Simulation summary

[DFT-r2SCAN] CsCo2Al9 in P6/mmm: mean atomic volume = 18.1 Å³ per atom
[DFT-HSE06] Ni2CdO4 in I41/amd: mean atomic volume = 10.9 Å³ per atom
[r2SCAN+rVV10] TaAu2AgTe4 in Pma2: mean atomic volume = 30.7 Å³ per atom
[DFT-HSE06] carborundum (SiC) in P-6m2: mean atomic volume = 10.5 Å³ per atom; vs observed: SiC (R3m): volume = 10.36 Å³/atom (diffraction)
[DFT-r2SCAN] Rb2TlBO3 in P213: mean atomic volume = 20.2 Å³ per atom
[DFT-r2SCAN] Sn6SiO8 in F-43m: mean atomic volume = 18.5 Å³ per atom; vs observed: Sn6SiO8 (P63mc): volume = 18.77 Å³/atom (diffraction)
[DFT-r2SCAN] AuAl in P4/nmm: mean atomic volume = 16.8 Å³ per atom
[r2SCAN+rVV10] BeAg2SiTe4 in I-4: mean atomic volume = 27.6 Å³ per atom
[DFT-r2SCAN] ZrHfMgLi2N4 in P3m1: mean atomic volume = 11.2 Å³ per atom
[DFT-r2SCAN] barium dioxide (BaO2) in P42/mnm: mean atomic volume = 18.0 Å³ per atom; vs observed: BaO2 (I4/mmm): volume = 16.52 Å³/atom (diffraction)
[DFT-r2SCAN] DyOF in R-3m: mean atomic volume = 13.0 Å³ per atom
[DFT-HSE06] HfZr2O6 in P42/mnm: mean atomic volume = 12.7 Å³ per atom
[r2SCAN+rVV10] Bi2AgTe4 in P-3m1: mean atomic volume = 32.6 Å³ per atom
[DFT-r2SCAN] Al2W3N6 in P6322: mean atomic volume = 9.7 Å³ per atom
[DFT-HSE06] BaCa2(AsO4)2 in R-3: mean atomic volume = 13.6 Å³ per atom
[DFT-r2SCAN] L10 FePt in P4/mmm: mean atomic volume = 13.9 Å³ per atom; vs observed: volume = 13.80 Å³/atom (diffraction)
[DFT-HSE06] Ag3NSeO3 in R3c: mean atomic volume = 15.7 Å³ per atom
[r2SCAN+rVV10] VTi2O6 in C2/m: mean atomic volume = 11.2 Å³ per atom
[DFT-r2SCAN] magnesium silicon arsenide (MgSiAs2) in Pna21: mean atomic volume = 23.5 Å³ per atom
[DFT-r2SCAN] GaPdLa in Pnma: mean atomic volume = 21.7 Å³ per atom
[DFT-r2SCAN] ScPd11LaCa11F72 in P1: mean atomic volume = 14.1 Å³ per atom
[DFT-r2SCAN] MoW4 in I4/mmm: mean atomic volume = 15.9 Å³ per atom
[DFT-r2SCAN] BeMg3YB27 in Cm: mean atomic volume = 8.2 Å³ per atom
[DFT-r2SCAN] ZnCdGe2N4 in I-4: mean atomic volume = 12.2 Å³ per atom